Simulation summary

We ran DFT (PBEsol) on MgAl2O4 in Cmcm (+1% uniaxial strain along [001], other dimensions held) and found that its lowest zone-center optical phonon frequency (negative if imaginary) is 111.9 cm^-1, its mean electronic dielectric constant ε∞ is 3.340 and its isotropically averaged refractive index n(λ → ∞) is 1.828. Experimentally, unstrained MgAl2O4 (Fd-3m) has an electronic permittivity of 2.77 (300 K, infrared reflectance). Experimentally, unstrained MgAl2O4 (spinel, Fd-3m) has a refractive index of 1.72 (visible light). We ran DFT (PBEsol) on rhombohedral Li4CaSb2 in #166 and found that its lowest zone-center optical phonon frequency (negative if imaginary) is 68.16 cm^-1, its mean electronic dielectric constant ε∞ is 9.909 and its isotropically averaged refractive index n(λ → ∞) is 3.148. When tetragonal CoIn2 in #140 is calculated with HSE06 hybrid DFT (remark: doubtful), the lowest zone-center optical phonon frequency (negative if imaginary) is 17.71 cm^-1. We ran PET-OMAD-S (machine-learned potential) on Ge2Si3C3 in P3m1 (+1.5% shear strain between [11-20] and [1-100]) and found that its lowest zone-center optical phonon frequency (negative if imaginary) is 97.22 cm^-1.